{"compound": "Eu", "space_group": "Im-3m", "experimental value": "Eu (bcc, Im-3m): Debye temperature 121 K", "method": "optB86b-vdW", "longitudinal velocity of sound [km/s]": 2.13, "shear wave velocity [km/s]": 1.22, "T_Debye [K]": 111}
{"compound": "L12 scandium trialuminide", "space_group": "Pm-3m", "experimental value": "shear modulus 68 GPa, Young's modulus 166 GPa (295 K), Poisson's ratio 0.201", "method": "LAK", "isotropic shear modulus [GPa]": 81.8, "isotropic modulus of elasticity E [GPa]": 192, "Poisson's ratio (polycrystalline average)": 0.173, "elastic tensor component C11 [GPa]": 204, "elastic tensor component C12 [GPa]": 44.5, "elastic tensor component C13 [GPa]": 44.5}
{"compound": "B1 potassium bromide", "experimental value": "formation enthalpy -93.7 kcal/mol (NaCl type, 298 K)", "method": "r²SCAN+rVV10", "formation energy from the elements [eV per atom]": -1.98}
{"compound": "NaBaP₃O₉", "space_group": "P2₁2₁2₁", "system": "based on the r2SCAN crystal structure", "method": "HISS", "calculated smallest direct gap [eV]": 8.54}
{"compound": "CaZn2P2", "space_group": "P-3m1", "experimental value": "volume 19.31 Å³/atom (diffraction)", "method": "r²SCAN+rVV10", "volume [Å^3/atom]": 18.8}
{"compound": "alpha-calcium", "experimental value": "bulk modulus 17.2 GPa", "method": "revPBE+D3", "incompressibility [GPa]": 18}
{"compound": "Sr2Si5N8", "space_group": "Pmn21", "system": "on the r2SCAN structure", "experimental value": "optical gap 4.68 eV (at an unstated temperature, by diffuse reflection, on a powder)", "method": "LC-ωPBE", "calculated band-gap energy [eV]": 9.69}
{"compound": "ferroelectric lithium niobate", "experimental value": "electronic permittivity 4.5 (single crystal, at 1060 nm, square of refractive index at 1.06 um)", "method": "revPBE", "high-frequency dielectric constant ε_∞": 5.09}
{"compound": "B2 iron monoaluminide", "experimental value": "volume 12.32 Å³/atom (diffraction)", "method": "RPBE", "volume [Å^3/atom]": 12.4}
{"compound": "rhombohedral potassium iodate", "space_group": "R3m", "experimental value": "KIO3 (triclinic, P1): refractive index 1.8317 (single crystal, at 589 nm, middle principal value, 298 K)", "method": "r²SCAN", "remark": "of the electrons alone, at long wavelengths", "refractive index": 1.85, "birefringence": 0.137}
{"compound": "α-Ta2C", "space_group": "P-3m1", "experimental value": "volume 13.77 Å³/atom (293 K, diffraction)", "method": "SCAN", "volume [Å^3/atom]": 13.6}
{"compound": "KZn₄(BO₃)₃", "space_group": "P2/c", "method": "revPBE", "a [angstrom]": 7.105, "unit cell dimension b [angstrom]": 5.081, "unit-cell edge length c [angstrom]": 12.998, "angle between the a and c axes [°]": 94.61}
{"compound": "GdAl2", "space_group": "Fd-3m", "experimental value": "a = 7.9 Å (powder)", "method": "r²SCAN", "a [angstrom]": 7.883}
{"compound": "iron oxychloride", "space_group": "Pmmn", "method": "PBE0", "isotropic shear modulus [GPa]": 13.8, "isotropic modulus of elasticity E [GPa]": 34.2, "Poisson's ratio (polycrystalline average)": 0.241, "elastic tensor component C11 [GPa]": 140, "elastic tensor component C12 [GPa]": 48.1, "elastic tensor component C13 [GPa]": 0.8}
{"compound": "FeTe₂O₅Br", "space_group": "P2₁/c", "method": "revPBE+D3", "remark": "D3 may have made this false", "calculated band-gap energy [eV]": 1.07}
{"compound": "bismuth selenoiodide", "space_group": "Pnma", "experimental value": "volume 32.34 Å³/atom (293 K, diffraction)", "method": "B3LYP", "remark": "it relaxed far from the starting structure", "volume [Å^3/atom]": 46.5}
{"compound": "cadmium tetraphosphide", "space_group": "P2₁/c", "experimental value": "volume 20.67 Å³/atom (diffraction)", "method": "r²SCAN+D3", "volume [Å^3/atom]": 20.3}
{"compound": "orthorhombic lithium gallium selenide", "experimental value": "band gap 3.3 eV (powder, diffuse reflectance)", "method": "BEEF-vdW", "calculated smallest direct gap [eV]": 2.01}
{"compound": "yttrium chloride", "space_group": "C2/m", "experimental value": "volume 31.05 Å³/atom (diffraction)", "method": "vdW-DF3-opt2", "volume [Å^3/atom]": 29.6}
{"compound": "cubic Laves phase ScIr₂", "experimental value": "a = 7.348 Å (C15)", "method": "BEEF-vdW", "a [angstrom]": 7.420}
{"compound": "manganese(II) bromide", "space_group": "P-3m1", "method": "GGA-PBEsol", "volume [Å^3/atom]": 26.9}
{"compound": "Ba₅In₄Te₄S₇", "space_group": "Imm2", "system": "r2SCAN+rVV10 optimized structure", "experimental value": "band gap 2.13 eV (optical absorption edge)", "method": "HSE", "calculated band-gap energy [eV]": 2.04}
{"compound": "bcc sodium", "experimental value": "a = 4.291 Å (cI2)", "method": "BEEF-vdW", "a [angstrom]": 4.195}
{"compound": "Pb₄Ga₄GeS₁₂", "space_group": "P-42₁c", "method": "HSE", "formation energy from the elements [eV per atom]": -0.67}